Simulation summary

Q: What does revPBE give for rubidium hexaiodotellurate (Rb2TeI6) (#225)?
A: The formation energy is -0.77 eV per atom.

Task: estimate the r²SCAN0 result for jalpaite Ag3CuS2 (at the r2SCAN geometry).
Answer: calculated Eg (direct) 1.89 eV
Experimentally, it has a band gap of 1.05 eV (room-temperature tetragonal, powder, 300 K, diffuse reflectance).

Task: estimate the r²SCAN-L result for cesium hexafluorohafnate (Cs2HfF6) (#164) (remark: without LO-TO splitting).
Answer: highest phonon wavenumber at q = 0 (without LO–TO splitting) 580 cm^-1

Task: estimate the r²SCAN0 result for Ba2ZnSi2O7 (#15).
Answer: formation energy -3.06 eV per atom